Simulation summary

Within DFT-PBE, Hg$_{2}$STe (P$\bar{4}$m2) (-1% (001) biaxial strain) is found to have a volume per atom of 31.6 Å3/atom. Within DFT-PBE, AlIn3O6 (R3) (-1% biaxial strain in the (10-10) plane) is found to have a volume per atom of 11.8 Å3/atom. Pb$_{2}$HfZrO$_{6}$ (P4/mmm) was studied in MACE-MPA-0+D3(BJ) (machine-learned potential), where its volume per atom equals 14.4 Å3/atom. Mn$_{2}$Fe$_{2}$PdNi$_{3}$ (Pmmm) (+1.5% [010] uniaxial strain) was studied in DFT-PBE, where its volume per atom equals 12.5 Å3/atom. CrMnSi$_{2}$ (P2$_{1}$) (+3% [010] uniaxial strain) was studied in SevenNet-l3i5 (machine-learned potential), where its volume per atom equals 11.9 Å3/atom. Within r2SCAN+D4, Ga4TeSe2S (P3m1) is found to have a volume per atom of 25.3 Å3/atom. PbSn$_{4}$SeTe$_{4}$ (I4/mmm) was studied in MACE-MPA-0 (machine-learned potential), where its volume per atom equals 32.2 Å3/atom. SrHCl (P6$_{3}$/mmc) was studied in RPBE, where its volume per atom equals 21.9 Å3/atom. Experimentally, SrHCl (P4/nmm) has a volume of 19.55 Å³/atom (diffraction). Within GFN1-xTB (tight binding), W3MoSe8 (Pmm2) (at 3 GPa) is found to have a volume per atom of 18.1 Å3/atom. Within PBE+D3, CuC$_{5}$N$_{3}$H$_{4}$S (P2$_{1}$) (at 2 gigapascals) is found to have a volume per atom of 10.6 Å3/atom. Experimentally, CuC5N3H4S (P21) at ambient pressure has a volume of 12.08 Å³/atom (293 K, diffraction). Si$_{4}$GeSn$_{3}$ (Cm) (+2% [100] uniaxial strain) was studied in DFT-PBEsol, where its volume per atom equals 25.6 Å3/atom. Within DFT-PBE, Cs2SnCl3I3 (R3m) is found to have a volume per atom of 43.0 Å3/atom.